Computed values

Task: estimate the PET-OMat-S (machine-learned potential) result for tetragonal TiRh₂Ge₂ (I4/mmm, tetragonal) (+3% biaxial strain parallel to (001)).
Answer: total energy per atom referenced to zero strain 15.65 meV atom⁻¹ and ⟨σ∥⟩ (tension positive) 4.798 GPa

Task: estimate the DFT-HSE06 result for orthorhombic strontium zinc oxide (SrZnO₂) (Pnma, orthorhombic) (8 GPa).
Answer: calculated Eg 4.07 eV
Experiment gives SrZnO2 (Pnma) a band gap of 3.95 eV (nanostructure, optical absorption edge).

Task: estimate the DFT-r2SCAN result for GdCuO2 (P63/mmc) (remark: without LO-TO splitting).
Answer: top zone-centre optical mode 727 cm⁻¹

Task: estimate the DFT-PBEsol result for monoclinic Zn₄S₂SeTe (Cm, monoclinic) (remark: doubtful).
Answer: relative permittivity εr (electronic contribution, averaged over directions) 7.171 and directionally averaged long-wavelength refractive index 2.678

Task: estimate the GW (G0W0@HSE06) result for triclinic AlSeH (P1, triclinic) (same cell size and shape as GaSeH).
Answer: calculated minimum direct band gap 4.135 eV

Q: What does r2SCAN+D4 give for KInO2 (P63/mmc) (+2% biaxial strain in the (11-20) plane)?
A: The softest optical mode frequency at q = 0 (negative if unstable) is 49.79 cm⁻¹, the relative permittivity εr (electronic contribution, averaged over directions) is 3.602 and the directionally averaged long-wavelength refractive index is 1.898.

Q: What does PBEsol+D3 give for trigonal Mg₃Cd₃SeTe₅ (P3m1, trigonal)?
A: The calculated Eg is 1.44 eV.

Task: estimate the r2SCAN+SOC result for trigonal BaCaCu₂Zn₂ (P3̄m1, trigonal) (same cell size and shape as BaCaAg₂Zn₂).
Answer: near-Fermi-level density of states (DOS, window half-width ≈ 0.2 eV) 0.621 states/eV per atom

Task: estimate the SevenNet-l3i5+D3(BJ) (machine-learned potential) result for Cs4AuI2Cl (P2/m).
Answer: GH 3.79 GPa, polycrystalline Young's modulus (Hill) 10.16 GPa, Γ-point frequency of the computational cell's topmost phonon branch 102.7 cm⁻¹, Poisson's ratio (Hill) 0.342, polycrystalline longitudinal sound velocity 1.926 km/s and speed of sound (shear waves, polycrystal) 0.944 km/s

Q: What does PET-OMAD-S (machine-learned potential) give for monoclinic BaPbS₂ (Pm, monoclinic)?
A: The GH is 15.62 GPa, the polycrystalline Young's modulus (Hill) is 41.08 GPa, the Poisson's ratio (Hill) is 0.315, the polycrystalline longitudinal sound velocity is 3.174 km/s, the speed of sound (shear waves, polycrystal) is 1.651 km/s and the Debye temperature from elastic constants is 177.8 K.

Task: estimate the optB88-vdW result for ZrTiV10 (C2/m) (remark: doubtful: it includes the strain energy of another functional's geometry).
Answer: formation enthalpy 0.08 eV per atom

Q: What does DFT-r2SCAN give for rhombohedral BaSrI₂Cl₂ (R3m, rhombohedral)?
A: The static dielectric constant is 10.7.

Q: What does r2SCAN+D3(BJ) give for tetragonal CeNI (P4/nmm, tetragonal) (remark: doubtful)?
A: The electron effective mass m* is 6.57 m0.

Task: estimate the GAM result for monoclinic TaNbAs₄ (Cm, monoclinic).
Answer: formation enthalpy -0.14 eV per atom

Q: What does DFT-PBEsol give for monoclinic CaMg₅Se₆ (C2/m, monoclinic) (4 GPa)?
A: The static dielectric constant is 14.5.

Task: estimate the SevenNet-0 (machine-learned potential) result for KSeO2Br (P21/m).
Answer: volume 25.7 Å3/atom